revTPSS run on CuGaS2 (R-3m) finished: D(E) averaged from about 0.2 eV below to about 0.2 eV above EF = 0.330 states/eV per atom, average vF = 4.004 10⁵ m/s
PBE+rVV10L run on FePtCo (Imm2, No. 44) finished: D(E) averaged from about 0.2 eV below to about 0.2 eV above EF = 1.134 states/eV per atom, average vF = 2.688 10⁵ m/s, spin polarisation in the vicinity of the Fermi level = -69.64 %, maximum spin magnetic moment on a single atom = 2.809 μ_B
PBEsol+SOC run on SnSi₂ (Fm3̄m, No. 225) finished: D(E) averaged from about 0.2 eV below to about 0.2 eV above EF = 0.593 states/eV per atom, average vF = 10.95 10⁵ m/s
rev-vdW-DF2 run on WReSe4 (P-6m2) finished: D(E) averaged from about 0.2 eV below to about 0.2 eV above EF = 0.628 states/eV per atom
PBE+rVV10L run on Ni2GeSi (Pmc21) finished: D(E) averaged from about 0.2 eV below to about 0.2 eV above EF = 0.297 states/eV per atom
DFT (PBEsol) run on Hf₂Nb₃N₅ (R3̄m, No. 166), at 20 GPa finished: D(E) averaged from about 0.2 eV below to about 0.2 eV above EF = 0.362 states/eV per atom
DFT (PBE) run on divanadium carbide (P3̄m1, No. 164), lattice parameters set to Ta₂C values finished: D(E) averaged from about 0.2 eV below to about 0.2 eV above EF = 1.030 states/eV per atom, average vF = 1.545 10⁵ m/s, bulk resistivity × MFP, directional mean = 19.95 10⁻¹⁶ Ω m², ρ0λ within the basal plane = 18.95 10⁻¹⁶ Ω m²
DFT-LDA run on CoPd₂NiGe₄ (Pm, No. 6) finished: D(E) averaged from about 0.2 eV below to about 0.2 eV above EF = 0.314 states/eV per atom, VRH shear modulus G = 63.45 GPa, Hill-averaged Young's modulus = 168.8 GPa, ν_VRH = 0.330, longitudinal sound velocity vl (polycrystalline) = 5.216 km s⁻¹, S-wave velocity of the polycrystalline material = 2.627 km s⁻¹
PW91 run on BFO (Pm3̄m, No. 221) finished: D(E) averaged from about 0.2 eV below to about 0.2 eV above EF = 0.542 states/eV per atom, spin polarisation in the vicinity of the Fermi level = -62.67 %, maximum spin magnetic moment on a single atom = 2.383 μ_B [observed: BiFeO3 (R3c): ordered moment = 3.9 μB (for Fe, give or take 0.2, including the spin that spreads onto neighbouring oxygen, at 5 K, by inelastic neutron scattering, on a single crystal)]
DFT (PBEsol) run on alpha-tantalum hemicarbide (P3̄m1, No. 164), at 15 GPa finished: D(E) averaged from about 0.2 eV below to about 0.2 eV above EF = 0.231 states/eV per atom
DFT (PBE) run on Sn₃Se₂ (P2₁/m, No. 11) finished: D(E) averaged from about 0.2 eV below to about 0.2 eV above EF = 0.223 states/eV per atom
DFT (PBEsol) run on Mn₂STe (R3̄m, No. 166) (remark: doubtful) finished: D(E) averaged from about 0.2 eV below to about 0.2 eV above EF = 0.256 states/eV per atom
DFT (PBE) run on SnGe₇ (Cm, No. 8), +4.5% [010]/[100] shear strain finished: D(E) averaged from about 0.2 eV below to about 0.2 eV above EF = 0.048 states/eV per atom, elastic strain energy = 5.230 meV per atom, shearing stress = 1.454 GPa
DFT (PBEsol) run on SrAg₂Si₂ (I4/mmm, No. 139), +1% (001) biaxial strain finished: D(E) averaged from about 0.2 eV below to about 0.2 eV above EF = 0.304 states/eV per atom, elastic strain energy = 1.375 meV per atom, mean in-plane normal stress in the tension-positive convention = 1.163 GPa
DFT (PBE) run on NiPt (Imm2, No. 44) finished: D(E) averaged from about 0.2 eV below to about 0.2 eV above EF = 1.520 states/eV per atom, spin polarisation in the vicinity of the Fermi level = -47.59 %, maximum spin magnetic moment on a single atom = 0.807 μ_B [observed: Ni0.5Pt0.5 (alloy, Fm-3m): ordered moment = 0.28 μB (for Ni, magnetic diffuse neutron scattering)]
DFT (PBEsol) run on PtIrSi (F4̄3m, No. 216) finished: D(E) averaged from about 0.2 eV below to about 0.2 eV above EF = 0.309 states/eV per atom, average vF = 10.11 10⁵ m/s